Crystal  Space group  System  Functional  Result  measured
NbLi$_{2}$PO$_{6}$  R3  -  PBE  energy of formation -2.21 eV/atom  -
Al$_{3}$Pt$_{2}$  P-3m1  -  optB86b-vdW  volume 16.1 Å³/atom  -
Zr4CoIr3Sb4  P-43m  -  PBEsol  lowest optical phonon at the zone centre (negative if imaginary) 101.7 cm⁻¹; birefringence (extraordinary less ordinary index) 0.000  -
SiO$_{2}$  I4$_{1}$/amd  -  HSEsol  calculated smallest direct gap 8.889 eV  SiO2 (P42/mnm): optical gap 8.75 eV (single crystal, 290 K, optical absorption threshold)
Ga$_{2}$In$_{6}$Se$_{5}$S$_{3}$  Pm  under biaxial strain of -2.4% in the (001) plane, other dimensions fixed  PBEsol+D3(BJ)  calculated band gap 0.84 eV  -
AlGaP$_{2}$  R3m  pressure: 3 GPa  PBEsol  lattice constant a 3.816 Å; lattice constant c 18.69 Å; density 3.353 g/cm³; mean distance to the nearest neighbour 2.335 Å  -
AlB5N6  Amm2  -  LDA  energy of formation -1.31 eV/atom  -
Mg$_{2}$TeS  P-4m2  -  HSE06  calculated band gap 2.53 eV  -